Computed values

CoFe7B4 (Cmm2) by revPBE → total magnetic moment per atom 1.11 Bohr magnetons per atom
TaW2Ti (Pmmm) by DFT-PBEsol → lowest zone-center optical phonon frequency (negative if imaginary) 127.4 cm^-1
Re2AgGa intermetallic (#123) by LAK → computed bandgap 0.00 eV
Ni2Co21B6 (nickel cobalt boride) (#225) by MACE-MPA-0 (machine-learned potential) → average volume per atom 9.8 A^3/atom
ZrNbRu2Si2 (zirconium niobium ruthenium silicide) (#6), uniaxial [100] strain of +2% by DFT-PBE → density of states within about 0.4 eV of the Fermi energy 0.668 states/eV per atom, energy difference ΔE with respect to the unstrained lattice 3.650 meV per atom, longitudinal stress in uniaxial tension (+) or compression (−) 3.940 GPa
Zr3Ge3N8 (R3), +1.6% biaxial strain in the (0001) plane by SevenNet-l3i5 (machine-learned potential) (remark: doubtful: it relaxed to a cell whose proportions differ from the given one's by over 8%) → average volume per atom 13.2 A^3/atom
PtPd2Ni5Si8 (platinum palladium nickel silicide) (#6) by DFT-PBEsol → ΔH_f -0.60 eV atom⁻¹
ZnSiO3 (#12) by MACE-MPA-0+D3(BJ) (machine-learned potential) → ΔH_f -2.37 eV atom⁻¹ [experiment: ZnSiO3 (phase not stated): formation enthalpy = -1260 kJ/mol, or -2.612 eV/atom (298 K)]
Bi2As4SeTe8 (Cm) by PBE0@PBE → computed bandgap 1.19 eV
Ag2PdP2O7 (#15), +1% (010) biaxial strain by PET-OMat-S (machine-learned potential) → average volume per atom 14.5 A^3/atom [experiment: unstrained Ag2PdP2O7 (C2/c): volume = 13.71 Å³/atom (293 K, diffraction)]
Tm4Fe3Sb8 (thulium iron antimonide) (#23) by DFT-PBE → average volume per atom 23.4 A^3/atom
GaAl3As4 (Pm) by DFT-HSE06 (remark: doubtful: it includes the strain energy of another functional's geometry) → energy relative to the Cm ordering with 42% unlike pairs 0.060 meV per atom
GeSi3O8 (#150) by MACE-MPA-0 (machine-learned potential) → average volume per atom 16.8 A^3/atom
BN, ultrathin sheet, +2.25% in-plane biaxial strain by HSEsol → electron affinity (EA) 0.94 eV
Co3Ni5Si8 (cobalt nickel silicide) (#6), uniaxial [001] strain of +1% by DFT-PBE → unit cell dimension a 5.271 angstrom, b 3.124 angstrom, cell length c 11.71 angstrom, density ρ 5.986 g cm⁻³, average nearest-neighbor distance 2.286 angstrom, minimum first-shell distance around Co 2.259 angstrom
SiSe2 (Ibam), -1.2% uniaxial strain along [001] by r²SCAN+D3(BJ) → average volume per atom 27.6 A^3/atom [experiment: unstrained SiSe2 (Ibam): volume = 28.28 Å³/atom (diffraction)]
Ru2GeSi (#4), uniaxial [100] strain of +4.5% by MACE-MPA-0 (machine-learned potential) → average volume per atom 14.2 A^3/atom
Mg2GeSiN4 (I-4) by HSE06@PBE → computed direct band gap 4.882 eV
PbGe3 (lead germanide) (#115) by WC → density of states within about 0.2 eV of the Fermi energy 0.114 states/eV per atom
TiCoBi intermetallic (#216) by DFT-PBEsol → compression modulus 140 GPa
Cr2WMoN4 (chromium tungsten molybdenum nitride) (#164), P3m1 ordering, 18% unlike pairs by DFT-PBE → average volume per atom 9.2 A^3/atom
ZnSnO3 (P2/c), -2% biaxial strain in the (001) plane by MACE-MPA-0+D3(BJ) (machine-learned potential) (remark: without LO-TO splitting) → highest optical phonon frequency at Γ 644 cm^-1
LuAlO3 (lutetium aluminum oxide) (#8) by MACE-MPA-0 (machine-learned potential) → ΔH_f -3.31 eV atom⁻¹
KO3Br (R3m), +2.4% uniaxial strain along [1-100] by PBE0@PBE → computed bandgap 6.30 eV
WMoSe4 (tungsten molybdenum selenide), ultrathin sheet by DFT-PBE → electron affinity (EA) 3.73 eV
Fe3RuPtNi intermetallic (#156) by DFT (LDA) (remark: not the ground state) → average volume per atom 11.8 A^3/atom
Fe5NiSnGe (iron nickel tin germanide) (#38) by BLYP (remark: doubtful: it includes the strain energy of another functional's geometry) → ΔH_f 0.16 eV atom⁻¹
BaSnTi2O6 (P4/mmm) by DFT-PBE (remark: doubtful) → CBM effective mass 0.62 mₑ
CdMg4S5 (cadmium magnesium sulfide) (#160) by DFT-PBEsol → CBM effective mass 0.24 mₑ
SrTi2SnS6 (strontium titanium tin sulfide) (#123) by vdW-DF → average volume per atom 22.6 A^3/atom
Bi2Se3 (bismuth selenide), ultrathin sheet by DFT-PBE → CBM effective mass 0.11 mₑ
t-ZrO2, (110) biaxial strain, ε_∥ = -3.6%, ε_⊥ = 0 by HSE06@PBE → computed direct band gap 5.987 eV [experiment: ZrO2 (tetragonal, P42/nmc): smallest direct gap = 5.87 eV (film, nanostructure, 5 nm layers in Al2O3 nanolaminate, Al2O3 absorption subtracted, optical transmission and reflection)]